Relaxed structures from a DFT study of Pd on Pb's site in Pb2ZrTiO6 (R3m)

They can include metastable forms and reference structures, such as a clean host or a free molecule. Learned potentials proposed many of the starting structures, and made any amorphous part.

A periodic cell (36 O, 11 Pb, 1 Pd, 6 Ti and 6 Zr atoms, charge -2), relaxed in DD-RSH-CAM with forces of up to 0.11 eV/Å left:
60
Lattice="5.7339 -6.621 -4.7477 -2.867 8.2762 -4.7477 5.7339 6.621 4.7477" pbc="T T T"
O 4.221 2.456 -7.624
Ti 2.888 1.673 -6.224
O 5.691 -1.64 -5.395
O 4.259 0.811 -5.333
O 2.898 3.309 -5.317
O 1.367 5.784 -5.315
O 7.092 5.805 -5.318
O 4.253 5.853 -5.312
Pb 3.009 8.137 -4.78
Pb 5.767 3.307 -4.716
Pb -0.029 3.362 -4.73
Zr 5.684 -0.018 -3.881
Zr 2.869 4.886 -3.855
Zr 8.594 5.024 -3.915
O 4.252 -1.232 -3.024
O 7.176 -0.885 -2.9
O 5.694 1.776 -2.921
O 1.286 4.095 -2.878
O 7.111 4.077 -2.922
O 4.424 4.169 -2.858
O 2.784 6.665 -2.891
O 8.582 6.738 -2.893
O 1.477 9.022 -2.907
O 4.201 9.003 -2.889
O 7.251 9.071 -2.878
Pb 5.913 -3.284 -2.461
Pb 8.652 1.828 -2.434
Pb 5.775 6.636 -2.379
Pb 0.102 6.69 -2.437
Pd 3.914 1.047 -1.773
Ti 8.637 -1.659 -1.513
Ti 2.902 -1.65 -1.531
Ti 0.085 3.311 -1.505
Ti 5.689 3.363 -1.46
Ti 2.864 8.296 -1.51
O 8.545 -0.005 -0.609
O 7.102 2.5 -0.604
O 9.943 2.55 -0.586
O 5.821 5.062 -0.642
O 4.253 7.432 -0.592
O 1.391 7.456 -0.594
O 7.144 7.51 -0.583
O 2.839 9.885 -0.597
O 4.272 12.353 -0.622
O 2.667 -0.129 -0.479
O 1.279 2.512 -0.439
O 4.349 2.883 -0.289
Pb 8.668 4.856 -0.075
Pb 0.169 0.071 0.004
Pb 2.931 5.018 0.002
Zr 2.93 1.697 0.813
Zr 8.638 1.601 0.855
Zr 5.805 6.664 0.894
O 4.218 5.696 1.821
O 4.305 10.678 1.806
O 8.404 3.316 1.854
O 2.715 3.399 1.919
O 7.203 5.659 1.854
O 5.626 8.38 1.894
Pb 5.945 3.35 2.224

A periodic cell (36 O, 11 Pb, 1 Pd, 6 Ti and 6 Zr atoms, charge +1, net moment 1 μB), relaxed in DD-RSH-CAM:
60
Lattice="5.7339 -6.621 -4.7477 -2.867 8.2762 -4.7477 5.7339 6.621 4.7477" pbc="T T T"
O 4.266 2.401 -7.618
Pb 2.827 4.933 -7.124
Ti 2.82 1.615 -6.226
O 4.301 0.835 -5.383
O 4.349 5.794 -5.351
O 7.184 5.816 -5.366
O 5.606 -1.643 -5.309
O 2.947 3.316 -5.324
O 1.431 5.807 -5.32
Pb 2.909 -1.629 -4.786
Pb 5.474 3.324 -4.837
Pb 5.708 -6.542 -4.749
Pb 3.057 8.103 -4.667
Zr 5.872 -0.025 -4.018
Zr 8.523 5.001 -3.904
Zr 2.776 4.868 -3.811
O 2.993 -3.173 -2.876
O 7.27 -0.906 -2.91
O 4.2 -0.699 -2.859
O 5.584 1.751 -2.937
O 4.424 4.19 -2.916
O 2.967 6.67 -2.881
O 8.638 6.725 -2.877
O 1.559 9.046 -2.921
O 4.283 9.014 -2.853
O 7.292 9.108 -2.879
O 1.267 4.109 -2.798
O 7.09 4.057 -2.843
Pb -0.181 6.62 -2.496
Pb 8.801 1.761 -2.443
Pb 5.51 6.657 -2.426
Pd 4.025 0.987 -1.925
Ti 5.874 3.428 -1.575
Ti 2.791 -1.756 -1.502
Ti 8.586 -1.62 -1.505
Ti 0.095 3.282 -1.454
Ti 2.838 8.345 -1.501
O 4.248 2.42 -0.724
O 2.82 0.011 -0.637
O 8.607 -0.018 -0.552
O 9.979 2.49 -0.589
O 5.671 4.947 -0.566
O 1.454 7.443 -0.594
O 4.282 7.461 -0.567
O 2.885 9.925 -0.589
O 7.117 2.54 -0.546
O 7.197 7.438 -0.54
O 4.342 12.395 -0.531
O 1.288 2.529 -0.386
Pb 2.996 5.024 -0.001
Pb 5.585 9.927 0.031
Zr 2.833 1.63 0.867
Zr 8.615 1.687 0.873
Zr 5.828 6.66 0.918
O 3.012 3.385 1.829
O 4.246 5.752 1.84
O 4.284 10.7 1.819
O 7.209 5.613 1.871
O 5.615 8.382 1.921
Pb 5.556 3.382 2.26

A periodic cell (36 O, 11 Pb, 1 Pd, 6 Ti and 6 Zr atoms, charge +2), relaxed in DD-RSH-CAM with forces of up to 0.16 eV/Å left:
60
Lattice="5.7339 -6.621 -4.7477 -2.867 8.2762 -4.7477 5.7339 6.621 4.7477" pbc="T T T"
O 4.252 2.371 -7.655
Ti 2.862 1.642 -6.242
O 7.088 5.848 -5.354
O 4.106 5.981 -5.373
O 5.624 -1.676 -5.328
O 4.292 0.86 -5.339
O 2.977 3.327 -5.343
O 1.323 5.666 -5.318
Pb 5.521 3.246 -4.738
Pb 3.362 7.928 -4.715
Zr 5.811 -0.096 -4.032
Zr 8.491 5.039 -3.9
Zr 2.763 4.802 -3.844
O 7.285 -0.948 -3.03
O 2.812 6.738 -3.036
O 4.16 9.016 -3.034
O 4.378 4.14 -2.889
O 7.041 4.065 -2.876
O 7.244 9.072 -2.893
O 5.714 1.658 -2.795
O 1.243 4.109 -2.81
O 8.59 6.725 -2.837
O 1.49 9.105 -2.794
O 4.322 -0.837 -2.745
Pb -0.133 6.657 -2.554
Pb 8.693 1.88 -2.481
Pb 5.714 -3.264 -2.407
Pb 5.712 6.698 -2.354
Ti 8.691 -1.638 -1.688
Pd 4.407 0.775 -1.59
Ti 2.805 -1.771 -1.479
Ti 0.107 3.26 -1.461
Ti 5.826 3.421 -1.497
Ti 2.766 8.341 -1.531
O 8.298 0.01 -0.611
O 10.003 2.412 -0.597
O 7.215 2.664 -0.564
O 5.73 5.003 -0.562
O 1.444 7.406 -0.619
O 4.233 7.416 -0.639
O 7.162 7.452 -0.567
O 2.887 9.937 -0.624
O 2.979 -0.059 -0.501
O 4.404 2.44 -0.52
O 4.276 12.434 -0.541
O 1.306 2.487 -0.414
Pb 2.984 5.152 -0.137
Pb 0.048 0.137 0.011
Pb 8.533 5.016 -0.036
Pb 5.555 9.99 0.027
Zr 8.659 1.744 0.835
Zr 2.888 1.675 0.859
Zr 5.841 6.705 0.943
O 4.228 10.699 1.802
O 2.909 3.393 1.931
O 8.61 3.437 1.876
O 7.259 5.723 1.875
O 4.213 5.776 1.873
O 5.612 8.414 1.899
Pb 5.619 3.24 2.261

A periodic cell (36 O, 12 Pb, 6 Ti and 6 Zr atoms), relaxed in HSE06 with forces of up to 0.12 eV/Å left:
60
Lattice="5.7339 -6.621 -4.7477 -2.867 8.2762 -4.7477 5.7339 6.621 4.7477" pbc="T T T"
O 4.216 2.452 -7.648
Ti 2.88 1.639 -6.237
O 5.714 -1.668 -5.327
O 4.292 0.839 -5.322
O 2.886 3.306 -5.34
O 1.398 5.799 -5.299
O 4.285 5.814 -5.328
O 7.148 5.793 -5.318
Pb 2.879 -1.653 -4.761
Pb -0.007 3.344 -4.752
Pb 5.747 3.305 -4.755
Pb 2.964 8.225 -4.77
Zr 5.749 -0.006 -3.871
Zr 2.879 4.94 -3.881
Zr 8.609 4.995 -3.876
O 4.186 -0.865 -2.883
O 7.234 -0.892 -2.88
O 5.706 1.75 -2.881
O 1.337 4.085 -2.873
O 4.389 4.08 -2.888
O 7.103 4.059 -2.889
O 2.861 6.696 -2.897
O 8.601 6.725 -2.877
O 1.497 9.006 -2.855
O 4.219 9.038 -2.883
O 7.244 9.041 -2.88
Pb 5.913 -3.353 -2.459
Pb 2.9 1.644 -2.42
Pb 8.632 1.781 -2.44
Pb 5.721 6.627 -2.417
Pb 0.091 6.668 -2.427
Ti 2.922 -1.659 -1.494
Ti 8.634 -1.634 -1.491
Ti 0.025 3.316 -1.493
Ti 5.744 3.308 -1.489
Ti 2.883 8.315 -1.498
O 2.836 -0.002 -0.591
O 8.565 -0.014 -0.571
O 1.399 2.476 -0.571
O 4.292 2.495 -0.578
O 7.149 2.49 -0.576
O 10.022 2.486 -0.581
O 5.721 4.959 -0.589
O 1.44 7.43 -0.579
O 4.29 7.434 -0.583
O 7.18 7.443 -0.569
O 2.877 9.906 -0.572
O 4.299 12.406 -0.584
Pb 0.059 0.042 -0.007
Pb 2.886 4.994 -0.01
Zr 2.924 1.648 0.873
Zr 8.632 1.653 0.88
Zr 5.733 6.637 0.87
O 2.792 3.387 1.872
O 8.544 3.407 1.865
O 4.218 5.702 1.864
O 7.204 5.711 1.864
O 5.716 8.365 1.87
O 4.354 10.67 1.856
Pb 5.859 3.426 2.3

A periodic cell (36 O, 12 Pb, 6 Ti and 6 Zr atoms), relaxed in DD-RSH-CAM with forces of up to 0.11 eV/Å left:
60
Lattice="5.7339 -6.621 -4.7477 -2.867 8.2762 -4.7477 5.7339 6.621 4.7477" pbc="T T T"
O 4.23 2.429 -7.67
Ti 2.822 1.654 -6.252
O 5.696 -1.67 -5.354
O 4.276 0.82 -5.365
O 2.881 3.303 -5.356
O 4.288 5.806 -5.351
O 1.408 5.803 -5.34
O 7.135 5.798 -5.346
Pb 2.969 8.241 -4.768
Pb 5.688 3.312 -4.741
Zr 5.721 0.005 -3.884
Zr 2.825 4.95 -3.883
Zr 8.564 4.973 -3.882
O 4.176 -0.869 -2.907
O 7.203 -0.904 -2.914
O 5.665 1.748 -2.91
O 1.321 4.069 -2.896
O 4.363 4.1 -2.917
O 7.07 4.057 -2.903
O 2.901 6.712 -2.914
O 8.622 6.716 -2.905
O 1.519 9.031 -2.891
O 7.255 9.046 -2.892
O 4.22 9.052 -2.92
Pb 5.843 -3.305 -2.42
Pb 2.907 1.649 -2.413
Pb 8.638 1.711 -2.416
Pb -0.071 6.646 -2.41
Pb 5.635 6.621 -2.416
Ti 2.891 -1.657 -1.503
Ti 8.619 -1.649 -1.498
Ti 0.009 3.312 -1.505
Ti 5.736 3.309 -1.505
Ti 2.83 8.28 -1.519
O 2.83 -0.008 -0.609
O 8.542 -0.016 -0.595
O 1.386 2.477 -0.601
O 4.279 2.484 -0.611
O 7.123 2.485 -0.597
O 10.006 2.478 -0.611
O 5.704 4.957 -0.613
O 1.427 7.449 -0.601
O 4.284 7.457 -0.621
O 7.168 7.451 -0.589
O 2.882 9.922 -0.617
O 4.297 12.416 -0.603
Pb 0.065 0.017 -0.001
Pb 2.835 4.96 0.01
Pb 8.588 4.983 0.002
Pb 5.666 9.912 -0.003
Zr 2.912 1.643 0.865
Zr 8.632 1.657 0.87
Zr 5.711 6.611 0.866
O 2.809 3.393 1.841
O 8.55 3.406 1.844
O 4.176 5.747 1.841
O 7.206 5.728 1.843
O 5.67 8.366 1.837
O 4.342 10.694 1.83
Pb 5.839 3.32 2.327

A periodic cell (36 O, 11 Pb, 1 Pd, 6 Ti and 6 Zr atoms, charge +2), relaxed in HSE06 with forces of up to 0.25 eV/Å left:
60
Lattice="5.7339 -6.621 -4.7477 -2.867 8.2762 -4.7477 5.7339 6.621 4.7477" pbc="T T T"
O 4.246 2.369 -7.651
Ti 2.865 1.638 -6.234
O 4.11 5.98 -5.363
O 5.599 -1.681 -5.316
O 4.301 0.863 -5.326
O 2.984 3.333 -5.349
O 1.319 5.654 -5.313
O 7.087 5.848 -5.332
Pb 5.529 3.261 -4.767
Pb 3.35 7.938 -4.726
Zr 5.807 -0.091 -4.025
Zr 2.771 4.809 -3.853
Zr 8.503 5.033 -3.9
O 7.279 -0.951 -3.017
O 2.81 6.742 -3.025
O 4.154 9.033 -3.021
O 7.048 4.061 -2.884
O 4.384 4.153 -2.884
O 7.234 9.057 -2.889
O 5.719 1.666 -2.796
O 1.252 4.128 -2.801
O 8.594 6.714 -2.826
O 1.481 9.117 -2.778
O 4.316 -0.843 -2.745
Pb -0.128 6.652 -2.571
Pb 8.697 1.868 -2.502
Pb 5.715 -3.267 -2.441
Pb 5.714 6.702 -2.384
Ti 8.686 -1.644 -1.683
Pd 4.386 0.787 -1.589
Ti 2.802 -1.781 -1.482
Ti 0.105 3.264 -1.471
Ti 5.823 3.43 -1.503
Ti 2.772 8.345 -1.524
O 8.306 0.021 -0.603
O 10.011 2.403 -0.595
O 7.211 2.67 -0.556
O 5.714 5.002 -0.551
O 1.455 7.399 -0.605
O 4.248 7.419 -0.628
O 7.167 7.447 -0.564
O 2.903 9.942 -0.612
O 2.965 -0.062 -0.489
O 4.387 2.459 -0.512
O 4.274 12.442 -0.529
O 1.313 2.487 -0.414
Pb 2.981 5.154 -0.157
Pb 8.539 5.015 -0.062
Pb 0.034 0.134 -0.013
Pb 5.569 9.98 0.007
Zr 8.658 1.734 0.824
Zr 2.874 1.672 0.864
Zr 5.84 6.699 0.938
O 4.243 10.691 1.817
O 2.898 3.388 1.945
O 8.612 3.428 1.874
O 7.254 5.708 1.881
O 4.212 5.778 1.879
O 5.62 8.409 1.9
Pb 5.629 3.238 2.228

A periodic cell (36 O, 11 Pb, 1 Pd, 6 Ti and 6 Zr atoms, charge +2), relaxed in DD-RSH-CAM with forces of up to 0.17 eV/Å left:
60
Lattice="5.7339 -6.621 -4.7477 -2.867 8.2762 -4.7477 5.7339 6.621 4.7477" pbc="T T T"
O 4.307 2.341 -7.655
Ti 2.85 1.632 -6.222
O 2.957 3.316 -5.351
O 4.108 6.016 -5.385
O 5.628 -1.692 -5.33
O 4.28 0.824 -5.338
O 1.316 5.658 -5.312
O 7.056 5.863 -5.329
Pb 2.825 -1.536 -4.779
Pb 5.754 -6.477 -4.736
Pb 5.564 3.271 -4.727
Pb 3.283 8.009 -4.616
Zr 5.835 -0.093 -4.047
Zr 8.496 5.04 -3.891
Zr 2.775 4.796 -3.849
O 7.301 -0.959 -3.033
O 2.898 6.697 -3.003
O 1.601 9.03 -2.965
O 4.228 9.008 -2.965
O 4.395 4.118 -2.908
O 7.043 4.053 -2.886
O 7.255 9.074 -2.906
O 4.331 -0.839 -2.779
O 5.733 1.643 -2.825
O 1.259 4.104 -2.81
O 8.585 6.719 -2.833
Pb -0.127 6.704 -2.551
Pb 8.675 1.879 -2.473
Pb 5.643 -3.271 -2.407
Pb 5.689 6.727 -2.368
Ti 8.595 -1.633 -1.623
Pd 4.405 0.773 -1.636
Ti 2.786 -1.776 -1.483
Ti 0.11 3.261 -1.462
Ti 5.812 3.439 -1.5
Ti 2.805 8.35 -1.5
O 8.256 0.028 -0.589
O 4.391 2.446 -0.569
O 10.022 2.395 -0.595
O 7.204 2.654 -0.563
O 5.684 4.993 -0.558
O 1.425 7.437 -0.647
O 7.174 7.445 -0.565
O 4.254 7.475 -0.611
O 2.813 9.947 -0.636
O 2.979 -0.059 -0.546
O 4.261 12.438 -0.544
O 1.33 2.503 -0.402
Pb 2.981 5.037 -0.087
Pb 5.577 9.968 0.045
Zr 2.882 1.662 0.835
Zr 8.645 1.757 0.826
Zr 5.798 6.694 0.96
O 4.225 10.679 1.804
O 2.959 3.382 1.912
O 8.648 3.443 1.878
O 7.242 5.694 1.872
O 4.211 5.775 1.892
O 5.643 8.408 1.906
Pb 5.568 3.333 2.263
